Simulation summary

Q: What does HISS give for C3H12AlN [R3m, rhombohedral] (under 1 GPa pressure)?
A: The calculated VBM–CBM gap is 7.35 eV.

Task: estimate the DFT-r2SCAN result for SrMg2Sb2O8 [R-3, rhombohedral].
Answer: electron effective mass 0.38 m0

Task: estimate the DFT (LDA) result for rhombohedral perovskite LaCoO3.
Answer: DOS near EF (about ±0.2 eV) 0.611 states/eV per atom

Q: What does PET-OMat-S (machine-learned potential) give for Ni5O8 [F-43m, cubic] (remark: without LO-TO splitting)?
A: The top zone-centre optical mode is 616 cm^-1.

Task: estimate the PET-OMat-S (machine-learned potential) result for Y2TiMoCSi2 [Cm, monoclinic].
Answer: ΔHf -0.66 eV atom⁻¹

Q: What does mBEEF give for Rb4IrO4 [C2/m, monoclinic]?
A: The highest spin moment of any atom is 1.621 μ_B.

Q: What does DD-RSH-CAM give for Cs2InCl5 [P4/mmm, tetragonal]?
A: The calculated VBM–CBM gap is 6.62 eV.

Q: What does DFT-r2SCAN give for SrPbO3 [Imma, orthorhombic]?
A: The ΔHf is -1.95 eV atom⁻¹.
As measured, SrPbO3 (Pnma) has a formation enthalpy of -949.4 kJ/mol (powder, 298.15 K, isoperibol solution calorimetry in 6M HCl).